First-principles data

PBEsol predicts that the (010) surface of tungsten molybdenum carbide WMo4C5 [Amm2] (thickness t = 7.2 Å) has an E_vac − EF of 4.3 eV. r2SCAN predicts that a (001)-oriented film of Mo (~11 Å thick) has an electronic density of states near the Fermi level (within about 0.2 eV) of 0.888 states/eV per atom. PBE gives the (110) surface of Na3Pb2 [C2/m] (15.2 Å film) (remark: doubtful: it includes the strain energy of another functional's geometry) a surface energy per unit area of 0.3 J/m^2. PBE gives an isolated sheet of hafnium titanium sulfide Hf3TiS8 [P-3m1] (number of layers: 3) a calculated bandgap of 0.6 eV. PBE+D3(BJ) predicts that a sheet of Ga2SeS [P63mc] (2 layers) (remark: doubtful) has an electron affinity of 3.7 eV. r2SCAN+D4 gives Ga2AsN [P-4m2] an incompressibility of 115 GPa. Experimentally, In2O3 (R-3c) has a volume of 12.61 Å³/atom (diffraction). PBE predicts that rhombohedral In2O3 has a cell volume per atom of 13 Å3/atom. LAK gives the (11-20) surface of gallium indium antimonide GaInSb2 [P3m1] (thickness t = 9.1 Å) (remark: doubtful: it includes the strain energy of another functional's geometry) a surface energy per unit area of 0.4 J/m^2.